First-principles data

| Compound | Space group | Functional | Result | experiment |
|---|---|---|---|---|
| chalcopyrite AgGaSe2 | I-42d | Boltzmann equation in r2SCAN | wave-like tunneling fraction of the lattice thermal conductivity at 300 K from the Boltzmann transport equation with r2SCAN 15.43 %; max/min LTC anisotropy at 300 K (DFT-r2SCAN + BTE) 1.13; smallest principal value of the lattice thermal conductivity tensor at 300 K from the Boltzmann transport equation with r²SCAN 0.74 W/m·K; average relative linewidth ⟨Γ/ω⟩ at 300 K from the r2SCAN phonon Boltzmann equation 5.08 %; direction-averaged lattice contribution to the thermal conductivity at 300 K from Boltzmann transport theory at the r2SCAN level 0.80 W/m·K | thermal conductivity 1.1 W/(m K) (295 K, earlier value) |
| barium magnesium fluoride (BaMgF4) | Cmc2_1 | Boltzmann equation in r2SCAN | wave-like tunneling fraction of the lattice thermal conductivity at 300 K from the Boltzmann transport equation with r2SCAN 26.00 %; max/min LTC anisotropy at 300 K (DFT-r2SCAN + BTE) 1.58; smallest principal value of the lattice thermal conductivity tensor at 300 K from the Boltzmann transport equation with r²SCAN 1.26 W/m·K; average relative linewidth ⟨Γ/ω⟩ at 300 K from the r2SCAN phonon Boltzmann equation 6.00 %; average lattice thermal conductivity at 300 K (r2SCAN) 1.69 W/m·K | - |
| KVO2(TeO4)·H2O | P21/c | Boltzmann equation in r2SCAN | wave-like tunneling fraction of the lattice thermal conductivity at 300 K from the Boltzmann transport equation with r2SCAN 41.00 %; maximum-to-minimum directional phonon thermal conductivity ratio at 300 K from the r²SCAN functional 1.4; lattice thermal conductivity along the least conductive direction at 300 K (r2SCAN) 1.06 W/m·K; mean phonon Γ/ω (r2SCAN, 300 K) 5.7 %; direction-averaged lattice contribution to the thermal conductivity at 300 K from Boltzmann transport theory at the r2SCAN level 1.23 W/m·K | - |
| olivine-type Mg2Se4Si | - | Boltzmann equation in r2SCAN+rVV10 | wave-like tunneling fraction of the lattice thermal conductivity at 300 K from the Boltzmann transport equation with r2SCAN 7.00 %; max/min LTC anisotropy at 300 K (DFT-r2SCAN + BTE) 1.97; smallest principal value of the lattice thermal conductivity tensor at 300 K from the Boltzmann transport equation with r²SCAN 2.32 W/m·K; average relative linewidth ⟨Γ/ω⟩ at 300 K from the r2SCAN phonon Boltzmann equation 1.80 %; average lattice thermal conductivity at 300 K (r2SCAN+rVV10) 3.3 W/m·K | - |
| As2Mn2Sr | I4/mmm | Boltzmann equation in r2SCAN | wave-like tunneling fraction of the lattice thermal conductivity at 300 K from the Boltzmann transport equation with r2SCAN 2.87 %; average relative linewidth ⟨Γ/ω⟩ at 300 K from the r2SCAN phonon Boltzmann equation 1.70 % | - |
| Ba3C3CoN3 | P6_3/m | Boltzmann equation in r2SCAN | wave-like tunneling fraction of the lattice thermal conductivity at 300 K from the Boltzmann transport equation with r2SCAN 5.77 %; max/min LTC anisotropy at 300 K (DFT-r2SCAN + BTE) 2.01; smallest principal value of the lattice thermal conductivity tensor at 300 K from the Boltzmann transport equation with r²SCAN 2.08 W/m·K; average relative linewidth ⟨Γ/ω⟩ at 300 K from the r2SCAN phonon Boltzmann equation 3.01 %; direction-averaged lattice contribution to the thermal conductivity at 300 K from Boltzmann transport theory at the r2SCAN level 2.78 W/m·K | - |
| Bi6CoO12 | P-1 | Boltzmann equation in r2SCAN | wave-like tunneling fraction of the lattice thermal conductivity at 300 K from the Boltzmann transport equation with r2SCAN 53.00 %; average relative linewidth ⟨Γ/ω⟩ at 300 K from the r2SCAN phonon Boltzmann equation 6.40 % | - |
| ordered Hf0.875Zr0.125O2 | P1 | Boltzmann equation in r2SCAN | wave-like tunneling fraction of the lattice thermal conductivity at 300 K from the Boltzmann transport equation with r2SCAN 6.85 %; max/min LTC anisotropy at 300 K (DFT-r2SCAN + BTE) 1.22; smallest principal value of the lattice thermal conductivity tensor at 300 K from the Boltzmann transport equation with r²SCAN 8.24 W/m·K; average relative linewidth ⟨Γ/ω⟩ at 300 K from the r2SCAN phonon Boltzmann equation 1.73 %; average lattice thermal conductivity at 300 K (r2SCAN) 9.13 W/m·K | - |
| RbUO3 | Pm-3m | Boltzmann equation in r2SCAN+rVV10 | wave-like tunneling fraction of the lattice thermal conductivity at 300 K from the Boltzmann transport equation with r2SCAN 2.66 %; average relative linewidth ⟨Γ/ω⟩ at 300 K from the r2SCAN phonon Boltzmann equation 1.80 % | - |
| BeAl2SiN4 | I-42m | Boltzmann equation in r2SCAN | wave-like tunneling fraction of the lattice thermal conductivity at 300 K from the Boltzmann transport equation with r2SCAN 0.29 %; max/min LTC anisotropy at 300 K (DFT-r2SCAN + BTE) 1.16; smallest principal value of the lattice thermal conductivity tensor at 300 K from the Boltzmann transport equation with r²SCAN 102.00 W/m·K; mean phonon Γ/ω (r2SCAN, 300 K) 0.2 %; average lattice thermal conductivity at 300 K (r2SCAN) 107.46 W/m·K | - |
| CdCu2Se2SiTe2 | Fmm2 | Boltzmann equation in r2SCAN+rVV10 | wave-like tunneling fraction of the lattice thermal conductivity at 300 K from the Boltzmann transport equation with r2SCAN 3.27 %; lattice thermal conductivity anisotropy κ_max/κ_min at 300 K (dispersion-corrected r2SCAN) 1.23; vdW-corrected r2SCAN phonon thermal conductivity κph in the direction of poorest heat conduction at 300 K 2.79 W/m·K; mode-averaged phonon linewidth normalized by frequency at 300 K in r2SCAN with van der Waals corrections 2.8 %; direction-averaged lattice contribution to the thermal conductivity at 300 K from Boltzmann transport theory at the r2SCAN level 3.19 W/m·K | - |
| P2YbZn2 | P-3m1 | Boltzmann equation in r2SCAN | wave-like tunneling fraction of the lattice thermal conductivity at 300 K from the Boltzmann transport equation with r2SCAN 1.00 %; average relative linewidth ⟨Γ/ω⟩ at 300 K from the r2SCAN phonon Boltzmann equation 1.90 % | - |
| ordered Mg0.75Zn0.25Te | P-43m | Boltzmann equation in r2SCAN | wave-like tunneling fraction of the lattice thermal conductivity at 300 K from the Boltzmann transport equation with r2SCAN 0.99 %; max/min LTC anisotropy at 300 K (DFT-r2SCAN + BTE) 1.00; smallest principal value of the lattice thermal conductivity tensor at 300 K from the Boltzmann transport equation with r²SCAN 11.65 W/m·K; mean phonon Γ/ω (r2SCAN, 300 K) 0.9 %; direction-averaged lattice contribution to the thermal conductivity at 300 K from Boltzmann transport theory at the r2SCAN level 11.65 W/m·K | - |
| O6PtSr4 | R-3c | Boltzmann equation in r2SCAN | wave-like tunneling fraction of the lattice thermal conductivity at 300 K from the Boltzmann transport equation with r2SCAN 9.25 %; max/min LTC anisotropy at 300 K (DFT-r2SCAN + BTE) 1.22; smallest principal value of the lattice thermal conductivity tensor at 300 K from the Boltzmann transport equation with r²SCAN 3.44 W/m·K; average relative linewidth ⟨Γ/ω⟩ at 300 K from the r2SCAN phonon Boltzmann equation 1.89 %; average lattice thermal conductivity at 300 K (r2SCAN) 3.69 W/m·K | - |
| Na2S3Zr | C2/m | Boltzmann equation in r2SCAN+rVV10 | wave-like tunneling fraction of the lattice thermal conductivity at 300 K from the Boltzmann transport equation with r2SCAN 11.98 %; max/min LTC anisotropy at 300 K (DFT-r2SCAN + BTE) 1.66; smallest principal value of the lattice thermal conductivity tensor at 300 K from the Boltzmann transport equation with r²SCAN 1.86 W/m·K; average relative linewidth ⟨Γ/ω⟩ at 300 K from the r2SCAN phonon Boltzmann equation 2.74 %; direction-averaged lattice contribution to the thermal conductivity at 300 K from Boltzmann transport theory at the r2SCAN level 2.52 W/m·K | - |
| chalcopyrite As2BeSn | I-42d | Boltzmann equation in r2SCAN | wave-like tunneling fraction of the lattice thermal conductivity at 300 K from the Boltzmann transport equation with r2SCAN 0.39 %; max/min LTC anisotropy at 300 K (DFT-r2SCAN + BTE) 1.11; smallest principal value of the lattice thermal conductivity tensor at 300 K from the Boltzmann transport equation with r²SCAN 23.97 W/m·K; average relative linewidth ⟨Γ/ω⟩ at 300 K from the r2SCAN phonon Boltzmann equation 0.28 %; direction-averaged lattice contribution to the thermal conductivity at 300 K from Boltzmann transport theory at the r2SCAN level 25.73 W/m·K | - |
| Ga2AlN3 | Imm2 | Boltzmann equation in r2SCAN | wave-like tunneling fraction of the lattice thermal conductivity at 300 K from the Boltzmann transport equation with r2SCAN 0.07 %; max/min LTC anisotropy at 300 K (DFT-r2SCAN + BTE) 1.31; smallest principal value of the lattice thermal conductivity tensor at 300 K from the Boltzmann transport equation with r²SCAN 114.26 W/m·K; average relative linewidth ⟨Γ/ω⟩ at 300 K from the r2SCAN phonon Boltzmann equation 0.33 %; average lattice thermal conductivity at 300 K (r2SCAN) 127.03 W/m·K | - |
| Cd2SnSiP4 | I-4 | Boltzmann equation in r2SCAN+rVV10 | wave-like tunneling fraction of the lattice thermal conductivity at 300 K from the Boltzmann transport equation with r2SCAN 0.00 %; max/min LTC anisotropy at 300 K (DFT-r2SCAN + BTE) 1.18; smallest principal value of the lattice thermal conductivity tensor at 300 K from the Boltzmann transport equation with r²SCAN 10.66 W/m·K; mode-averaged phonon linewidth normalized by frequency at 300 K in r2SCAN with van der Waals corrections 1.0 %; direction-averaged lattice contribution to the thermal conductivity at 300 K from Boltzmann transport theory at the r2SCAN level 11.91 W/m·K | - |
| cadmium diarsenide (CdAs2) | I4_122 | Boltzmann equation in r2SCAN+rVV10 | wave-like tunneling fraction of the lattice thermal conductivity at 300 K from the Boltzmann transport equation with r2SCAN 3.00 %; max/min LTC anisotropy at 300 K (DFT-r2SCAN + BTE) 2.03; smallest principal value of the lattice thermal conductivity tensor at 300 K from the Boltzmann transport equation with r²SCAN 2.72 W/m·K; average relative linewidth ⟨Γ/ω⟩ at 300 K from the r2SCAN phonon Boltzmann equation 1.80 %; average lattice thermal conductivity at 300 K (r2SCAN+rVV10) 3.6 W/m·K | - |
| HfOSe | P213 | Boltzmann equation in r2SCAN | wave-like tunneling fraction of the lattice thermal conductivity at 300 K from the Boltzmann transport equation with r2SCAN 1.20 %; max/min LTC anisotropy at 300 K (DFT-r2SCAN + BTE) 1.00; smallest principal value of the lattice thermal conductivity tensor at 300 K from the Boltzmann transport equation with r²SCAN 7.93 W/m·K; average relative linewidth ⟨Γ/ω⟩ at 300 K from the r2SCAN phonon Boltzmann equation 0.61 %; average lattice thermal conductivity at 300 K (r2SCAN) 7.93 W/m·K | - |
| TmNbO4 | C2/c | Boltzmann equation in r2SCAN | wave-like tunneling fraction of the lattice thermal conductivity at 300 K from the Boltzmann transport equation with r2SCAN 7.85 %; max/min LTC anisotropy at 300 K (DFT-r2SCAN + BTE) 1.37; smallest principal value of the lattice thermal conductivity tensor at 300 K from the Boltzmann transport equation with r²SCAN 4.25 W/m·K; average relative linewidth ⟨Γ/ω⟩ at 300 K from the r2SCAN phonon Boltzmann equation 2.45 %; average lattice thermal conductivity at 300 K (r2SCAN) 5.2 W/m·K | - |
| La6WO12 | R-3 | Boltzmann equation in r2SCAN | wave-like tunneling fraction of the lattice thermal conductivity at 300 K from the Boltzmann transport equation with r2SCAN 11.34 %; max/min LTC anisotropy at 300 K (DFT-r2SCAN + BTE) 1.32; smallest principal value of the lattice thermal conductivity tensor at 300 K from the Boltzmann transport equation with r²SCAN 3.36 W/m·K; mean phonon Γ/ω (r2SCAN, 300 K) 2.7 %; average lattice thermal conductivity at 300 K (r2SCAN) 3.72 W/m·K | - |
| As4K2SiZn3 | C222 | Boltzmann equation in r2SCAN | wave-like tunneling fraction of the lattice thermal conductivity at 300 K from the Boltzmann transport equation with r2SCAN 14.92 %; max/min LTC anisotropy at 300 K (DFT-r2SCAN + BTE) 2.93; smallest principal value of the lattice thermal conductivity tensor at 300 K from the Boltzmann transport equation with r²SCAN 0.61 W/m·K; average relative linewidth ⟨Γ/ω⟩ at 300 K from the r2SCAN phonon Boltzmann equation 3.81 %; average lattice thermal conductivity at 300 K (r2SCAN) 1.4 W/m·K | - |
| Ca2B6O11 | P21/c | Boltzmann equation in r2SCAN | wave-like tunneling fraction of the lattice thermal conductivity at 300 K from the Boltzmann transport equation with r2SCAN 16.67 %; average relative linewidth ⟨Γ/ω⟩ at 300 K from the r2SCAN phonon Boltzmann equation 1.37 % | - |